CsTh₂Ga₅ in R3̄m, #166 | r2SCAN+rVV10 | total magnetic moment per atom 0.00 Bohr magnetons per atom
Pd2AlTe in P4/nmm | DFT (r2SCAN) | total magnetic moment per atom 0.00 Bohr magnetons per atom
ilmenite NiTiO3 in R-3 | DFT (r2SCAN) | total magnetic moment per atom 0.00 Bohr magnetons per atom [experiment: saturation moment per atom = 0.446 μB (in a saturating field, 1.5 K, pulsed-field magnetisation)]
UNbC2 in R-3m | DFT (r2SCAN) | total magnetic moment per atom 0.00 Bohr magnetons per atom
Lu₂OsAl₃ in P6₃/mmc, #194 | DFT (r2SCAN) | total magnetic moment per atom 0.00 Bohr magnetons per atom
ZrSnSi in P4/nmm, #129 | DFT (r2SCAN) | total magnetic moment per atom 0.00 Bohr magnetons per atom
mercury(II) iodide in Ibam, #72 | HSE06+D3 | total magnetic moment per atom 0.00 Bohr magnetons per atom
BaAg₂Se₂ in I4/mmm, #139 | r2SCAN+rVV10 | total magnetic moment per atom 0.00 Bohr magnetons per atom
CaSi₄O₉ in C2/m, #12 | DFT (r2SCAN) | total magnetic moment per atom 0.00 Bohr magnetons per atom
V₅ReSi₂ in P4₂/nnm, #134 | DFT (r2SCAN) | total magnetic moment per atom 0.00 Bohr magnetons per atom
Al₁₇O₂₄(AsO₄) in R3, #146 | DFT (r2SCAN) | total magnetic moment per atom 0.00 Bohr magnetons per atom
D019 Mg₀.₂₅Cd₀.₇₅ in P6₃/mmc, #194 | r2SCAN+rVV10 | total magnetic moment per atom 0.00 Bohr magnetons per atom
CaNi₃B₂ in P6/mmm, #191 | DFT-PBEsol | total magnetic moment per atom 0.00 Bohr magnetons per atom
Tl₇ReP₈O₁₆F₁₆ in C2/m, #12 | r2SCAN+rVV10 (remark: the magnetic order is undecided) | total magnetic moment per atom 0.12 Bohr magnetons per atom
ScTi₂N in Cmmm, #65 | DFT (r2SCAN) | total magnetic moment per atom 0.00 Bohr magnetons per atom
Li₄TeO₅ in P1̄, #2 | hybrid DFT (HSE06) | total magnetic moment per atom 0.00 Bohr magnetons per atom
Ta2C in P63/mmc | DFT (r2SCAN) | total magnetic moment per atom 0.00 Bohr magnetons per atom
CaGe₂As₂ in R3̄m, #166 | r2SCAN+rVV10 | total magnetic moment per atom 0.00 Bohr magnetons per atom
Zr₃GeO₈ in I4̄2m, #121 | DFT-PBEsol | total magnetic moment per atom 0.00 Bohr magnetons per atom
Sc20O19 in I4/m | r2SCAN+rVV10 | total magnetic moment per atom 0.00 Bohr magnetons per atom
Sc₄NiAu₃Pb₄ in I4̄2m, #121 | DFT (r2SCAN) | total magnetic moment per atom 0.00 Bohr magnetons per atom
Tl16SrLa15Ti15VO64 in P4mm | r2SCAN+U+rVV10 | total magnetic moment per atom 0.00 Bohr magnetons per atom
Sr4Sm4Ga3AlO16 in P4mm | rev-vdW-DF2 (remark: 4f moments left out) | total magnetic moment per atom 0.00 Bohr magnetons per atom
chromium tantalate in I4₁md, #109 | hybrid DFT (HSE06) (remark: the magnetic order is undecided) | total magnetic moment per atom 0.00 Bohr magnetons per atom